DFT results

- Ni2AuSn2 (space group P3m1), at 6 GPa: BLYP mean atomic volume 17.9 Å³ per atom
- MoNi3Zn2 (space group P4/mmm): AM05 ΔHf -0.20 eV/atom
- Ca2PdSn3 (space group Cm): DFT (PBEsol) longitudinal wave velocity of the polycrystalline aggregate 3.868 km/s, transverse acoustic velocity vT in polycrystalline form 2.043 km/s, θD from the mean sound velocity 233.4 K
- Ni4CdSb (space group C2/m): MACE-MPA-0 (machine-learned potential) mean atomic volume 13.9 Å³ per atom
- Cs2KZrOF5 (space group I4mm): DFT (PBEsol) lowest q = 0 optical phonon frequency ν_opt (minus sign if imaginary) -31.06 1/cm
- BaPtIn5 (space group P4/mmm): MACE-MPA-0 (machine-learned potential) (remark: without LO-TO splitting) ω_max(Γ) 137 1/cm
- Ba2Mg2O2SeTe (space group P3m1): r2SCAN+D3(BJ) ΔHf -2.28 eV/atom
- CaMg3O4 (space group Cmmm): r2SCAN meta-GGA bulk modulus B 151 GPa
- manganese mononitride (space group P-62m): r2SCAN meta-GGA mass density 6.023 g/cm³, mean nearest-neighbour (NN) spacing 1.904 Å, unit cell dimension a 4.932 Å, cell parameter along the c axis 2.707 Å, average distance from the Mn site to its first coordination shell 2.018 Å
- CaScB4 (space group P6/mmm): optB88-vdW ΔHf -0.58 eV/atom
- Ba2SeS2 (space group Cmc2_1): r2SCAN meta-GGA ω_max(Γ) of the simulation cell 315.0 1/cm, formation energy referenced to the Cmc21 phases of Ba2Se3 and Ba2S3 4.160 meV per atom
- gahnite (zinc aluminate), -2.25% uniaxial strain along [110]: rigid-ion Morse (force field) mean atomic volume 9.2 Å³ per atom; vs lab value: unstrained ZnAl2O4 (Fd-3m): volume 9.44 Å³/atom (diffraction)